Computed values

According to PBEsol, rhombohedral NiCdC₂O₆ (space group R3̄) (+2% biaxial strain parallel to (0001), zero out-of-plane strain) has a maximum spin magnetic moment on a single atom of 1.605 μB and a ⟨σ∥⟩ (tension positive) of 6.207 GPa. According to LDA+U, tetragonal FeBa₂O₂F₂ (space group I4/mmm) (with the lattice vectors of Sr₂FeO₂F₂) has a maximum spin magnetic moment on a single atom of 3.575 μB. At the HSE06 level, MoO2 (space group Fm-3m) shows a maximum spin magnetic moment on a single atom of 1.459 μB. According to LDA+U, orthorhombic copper metagermanate (space group Pmma) (uniaxial strain ∥ [010]: -1.5%, transverse dimensions constant) (remark: not the ground state) has a maximum spin magnetic moment on a single atom of 0.726 μB. At the PBEsol+SOC level, tetragonal Ni₂Lu₃O₆ (space group I4/mmm) (with the lattice vectors of La₃Ni₂O₆) (remark: doubtful) shows a maximum spin magnetic moment on a single atom of 0.126 μB. At the HISS level, orthorhombic VWTa₂S₈ (space group Pmm2) shows a maximum spin magnetic moment on a single atom of 1.655 μB. Experimentally, unstrained RuLaBa2O6 (P-1) has an ordered moment of 1.96 μB (powder, for Ru, neutron diffraction). At the LDA (VWN) level, rhombohedral RuLaBa₂O₆ (space group R3̄) ((0001) biaxial strain, ε = +1.5%) (remark: not the ground state) shows a maximum spin magnetic moment on a single atom of 1.672 μB. At the r2SCAN+D3(BJ) level, orthorhombic copper(II) metasilicate (space group Pmma) (+3% axial strain in the [010] direction) (remark: not the ground state) shows a maximum spin magnetic moment on a single atom of 0.723 μB, a total energy per atom referenced to zero strain of 11.07 meV atom⁻¹ and a σ (uniaxial, tension positive) of 10.51 GPa. At the r2SCAN0 level, InGaAlVAs4 (space group Pm) (+1.6% uniaxial strain along [100]) shows a maximum spin magnetic moment on a single atom of 2.014 μB, a total energy per atom referenced to zero strain of 1.782 meV atom⁻¹ and a σ (uniaxial, tension positive) of 1.479 GPa. At the PBEsol+SOC level, CoPt7 (space group Fm-3m) shows a maximum spin magnetic moment on a single atom of 2.036 μB and a max. abs. orbital moment on a single atom of 0.055 μB. At the PBEsol+SOC level, monoclinic Tl₃Ce₃Se₂STe₃ (space group Cm) shows a maximum spin magnetic moment on a single atom of 0.876 μB and a max. abs. orbital moment on a single atom of 0.794 μB. According to MS0, trigonal Nb₂FeSr₃O₉ (space group P3̄m1) has a maximum spin magnetic moment on a single atom of 0.000 μB.